## rhombohedral Mg$_{4}$Pt$_{2}$PdAg (R-3m)
HISS results
calculated band-gap energy: 0.00 eV

## orthorhombic Rh$_{2}$NiAgAl$_{4}$ (Amm2), at a pressure of 10 GPa
DFT (r2SCAN) results
density of states within about 0.2 eV of the Fermi energy: 0.380 states/eV per atom

## tetragonal RbAgC$_{2}$ (P4$_{2}$/mmc)
hybrid DFT (HSE06) results
calculated minimum direct band gap: 3.800 eV
G$_{H}$: 11.41 GPa
VRH Young's modulus: 29.67 GPa
C$_{11}$: 138.8 GPa
C$_{12}$: 4.62 GPa
C$_{13}$: 5.91 GPa

## orthorhombic Ti$_{2}$AlO$_{5}$ (Cmcm)
DFT (r2SCAN) results
unit cell dimension a: 3.774 Å
length of lattice vector b: 9.488 Å
lattice parameter c: 9.659 Å
calculated density: 3.893 g/cm³
average nearest-neighbor distance ⟨d$_{NN}$⟩: 1.889 Å

## tetragonal Zn$_{2}$VSe$_{4}$ (I-4)
MACE-MPA-0 (machine-learned potential) results
wavenumber of the lowest-lying optical phonon at the Brillouin zone centre (negative if imaginary): 62.70 cm^-1

## rhombohedral Rh$_{4}$Sb$_{4}$SeS$_{3}$ (R3), -1.5% biaxial strain parallel to (0001)
hybrid DFT (HSE06) results
calculated band-gap energy: 1.39 eV

## monoclinic In$_{3}$TiSn$_{2}$O$_{6}$ (C2/m), C2/m site ordering, fraction of unlike pairs = 56%
DFT-PBEsol results
density of states within about 0.4 eV of the Fermi energy: 0.198 states/eV per atom
relative energy vs. the C2/m ordering with 67% heteroatomic pairs: -23.82 meV atom⁻¹

## tetragonal Sr$_{4}$Sn$_{3}$O$_{10}$ (I4/mmm)
rigid-ion Morse (force field) results
bulk elastic modulus: 133 GPa

## KBe2BO3F2 (R32)
DFT-PBEsol results
remark: doubtful
hole effective mass m$_{h}$* harmonically averaged over directions: 2.560 m_e

## trigonal Ti$_{9}$In$_{2}$GaN$_{3}$ (P-3m1)
DFT (r2SCAN) results
density of states within about 0.4 eV of the Fermi energy: 1.073 states/eV per atom

## hexagonal ScMnSnN (P-6m2)
PBEsol+DMFT results
largest long-lived d-shell local moment in the paramagnetic state: 3.850 μ_B
largest instantaneous d-shell moment m$_{inst}$: 3.967 μ_B

## trigonal Ti$_{3}$TaSn$_{2}$ (P-3m1)
DFT-PBEsol results
bulk elastic modulus: 139 GPa

## 15R-SiC, under uniaxial strain of +1.6% in the [1-100] direction, other dimensions fixed
hybrid DFT (HSE06) results
calculated minimum direct band gap: 4.243 eV
experiment: unstrained SiC (cubic, F-43m): smallest direct gap = 6.0 eV (300 K)

## orthorhombic IrMoO$_{5}$ (Pmma)
rVV10 results
remark: doubtful: it includes the strain energy of another functional's geometry
formation energy: -1.48 eV atom⁻¹

## Ga3Se2S (P3m1), -0.75% biaxial strain in the (0001) plane
PBEsol+D3(BJ) results
hole effective mass m$_{h}$* harmonically averaged over directions: 0.250 m_e
energy relative to the unstrained structure: 1.147 meV atom⁻¹
mean in-plane stress (negative in compression): -0.981 GPa

## vacancy-ordered double perovskite Rb$_{2}$TeCl$_{6}$
DFT-PBEsol results
mean clamped-ion dielectric constant: 3.433
static refractive index n(0) averaged over directions: 1.853
Δn (n$_{e}$ − n$_{o}$): 0.000
experiment: refractive index = 1.867 (powder, at 589 nm, grain immersion in white light)

## monoclinic ordered Sc$_{0.625}$Ga$_{0.375}$N (P2/m)
DFT (LDA) results
calculated band-gap energy: 0.90 eV

## cubic Ba$_{2}$ZnWO$_{6}$ (Fm-3m)
DFT-PBEsol results
calculated density: 7.776 g/cm³
average nearest-neighbor distance ⟨d$_{NN}$⟩: 2.135 Å
unit cell dimension a: 8.090 Å
mean Zn-site bond distance (CN = 6): 2.115 Å
experiment: a = 8.122 Å (experimental value quoted from Iwakura et al.)

## orthorhombic In$_{5}$GaP$_{3}$Sb$_{3}$ (Pmm2)
hybrid DFT (HSE06) results
strong optical absorption onset E$_{onset}$ at 10 μm⁻¹: 1.987 eV
R(589 nm): 35.10 %
RI at 589 nm: 3.814
RI at 193 nm: 1.143
k (193 nm): 2.435

## RbMoBr6 (R-3m)
DFT-PBEsol results
density of states within about 0.2 eV of the Fermi energy: 0.649 states/eV per atom
spin polarization around the Fermi energy: 99.20 %
largest single-site spin moment (m$_{max}$): 0.877 μ_B

## cubic Ti$_{3}$NbAl$_{12}$ (Im-3m)
rev-vdW-DF2 results
volume per atom: 15.7 A^3/atom

## orthorhombic Ba$_{2}$SrY$_{3}$Ag$_{3}$Sn$_{3}$ (Imm2), +1% biaxial strain parallel to (100)
DFT-PBEsol results
volume per atom: 28.5 A^3/atom

## rhombohedral LaFAt$_{2}$ (R3m)
vdW-DF2 results
bulk elastic modulus: 21 GPa

## monoclinic Rb$_{2}$Mn$_{2}$Nb$_{4}$O$_{13}$ (C2/m)
PBE+U results
magnetic moment per atom: 0.48 μ_B/atom